Calculations on monoclinic Mg3ZnO4 (space group #8) with r2SCAN meta-GGA yield a shear modulus of 116 GPa and an elastic modulus of 284 GPa.

With r2SCAN meta-GGA, we obtain for CoNi3N (space group Pm-3m) a shear modulus of 71 GPa and an elastic modulus of 192 GPa.

With r2SCAN meta-GGA, we obtain for hexagonal boron phosphide (space group #186) a shear modulus of 174 GPa and an elastic modulus of 389 GPa. Measurements on BP (F-43m) find a shear modulus of 136 GPa and a Young's modulus of 362 GPa (polycrystal, nanoindentation).

Calculations on K2V3O8 (space group P4bm) with r2SCAN+U yield a shear modulus of 22 GPa and an elastic modulus of 56 GPa.

Calculations on tetragonal ZnZr(PO4)2 (space group #119) with r2SCAN meta-GGA yield a shear modulus of 76 GPa and an elastic modulus of 200 GPa.

With r2SCAN+rVV10, we obtain for triclinic Sc2Si2Te3Se2S (space group #1) a shear modulus of 17 GPa and an elastic modulus of 43 GPa.

Calculations on tetragonal Rh4ZnGa2Bi (space group #139) with r2SCAN meta-GGA yield a shear modulus of 23 GPa and an elastic modulus of 61 GPa.

With r2SCAN+rVV10, we obtain for cubic Ti6PdZn (space group #200) a shear modulus of 52 GPa and an elastic modulus of 138 GPa.

Calculations on trigonal bismuth monosulfide (space group #164) with r2SCAN+rVV10 yield a shear modulus of 18 GPa and an elastic modulus of 46 GPa.

With r2SCAN meta-GGA, we obtain for trigonal U2ZrN3 (space group #164) a shear modulus of 121 GPa and an elastic modulus of 305 GPa.

With r2SCAN meta-GGA, we obtain for Lu2PtGa (space group Fm-3m) a shear modulus of 34 GPa and an elastic modulus of 92 GPa.

Calculations on LuMgCu (space group P-62m) with r2SCAN meta-GGA yield a shear modulus of 25 GPa and an elastic modulus of 68 GPa.

With r2SCAN meta-GGA, we obtain for ZnSc2Se4 (space group P63mc) a shear modulus of 31 GPa and an elastic modulus of 81 GPa.

With DFT (PBEsol), we obtain for Cs2SnTe4 (space group Pnma) a shear modulus of 10 GPa and an elastic modulus of 26 GPa.

Calculations on tetragonal Pd2AuTl (space group #123) with r2SCAN meta-GGA yield a shear modulus of 45 GPa and an elastic modulus of 122 GPa.

With r2SCAN+rVV10, we obtain for cubic Cs4GeTe4 (space group #218) a shear modulus of 5 GPa and an elastic modulus of 12 GPa.

With r2SCAN+rVV10, we obtain for trigonal Ti2Te3S (space group #164) a shear modulus of 19 GPa and an elastic modulus of 48 GPa.

Calculations on trigonal Al2GeTe2 (space group #164) with r2SCAN+rVV10 yield a shear modulus of 19 GPa and an elastic modulus of 46 GPa.

With r2SCAN meta-GGA, we obtain for orthorhombic Ti4Ru3Pt (space group #47) a shear modulus of 80 GPa and an elastic modulus of 215 GPa.

With r2SCAN meta-GGA, we obtain for trigonal Sc2Hf6N9 (space group #162) a shear modulus of 159 GPa and an elastic modulus of 385 GPa.

Calculations on orthorhombic La4O4SeS2 (space group #38) with r2SCAN+rVV10 yield a shear modulus of 35 GPa and an elastic modulus of 92 GPa.

Calculations on A15 Mo3Ga (space group #223) with r2SCAN meta-GGA yield a shear modulus of 127 GPa and an elastic modulus of 325 GPa.

Calculations on cinnabar (HgS) (space group P3121) with r2SCAN+rVV10 yield a shear modulus of 15 GPa and an elastic modulus of 36 GPa.

Calculations on AlB3C3 (space group R-3c) with r2SCAN meta-GGA yield a shear modulus of 123 GPa and an elastic modulus of 303 GPa.